Calculated properties

CsAu3Se2 (space group P-3m1)
functional: DFT-r2SCAN
atomic volume: 31.5 Å³ per atom
experimental value: volume = 29.64 Å³/atom (diffraction)

AsCa2I (space group R-3m), NSP calculation
functional: DFT-r2SCAN
atomic volume: 31.0 Å³ per atom
experimental value: AsCa2I (R-3m): volume = 31.10 Å³/atom (diffraction)

F4HgNa2 (space group Cmmm)
functional: DFT-HSE06
atomic volume: 16.1 Å³ per atom

CsTbZnSe3 (space group Cmcm)
functional: HSEsol
atomic volume: 29.6 Å³ per atom
experimental value: volume = 29.93 Å³/atom (153 K, diffraction)

B2H7K (space group Pnn2)
functional: DFT-r2SCAN
atomic volume: 11.0 Å³ per atom

strontium metatantalate (space group Pbcn)
functional: r2SCAN+rVV10
atomic volume: 13.2 Å³ per atom
experimental value: SrTa2O6 (Pnma): volume = 13.12 Å³/atom (diffraction)

FNTa (space group I4/mmm)
functional: DFT-r2SCAN
atomic volume: 13.5 Å³ per atom

thallium selenate (space group Pnma)
functional: DFT-HSE06
atomic volume: 20.3 Å³ per atom
experimental value: volume = 18.91 Å³/atom (diffraction)